Simulation summary

Experimentally, YbAs (Fm-3m) has an ordered moment of 0.85 μB (rock salt, for Yb, earlier experiment). At the vdW-DF-cx level, rocksalt YbAs shows a local spin moment on Yb of 0.00 μB.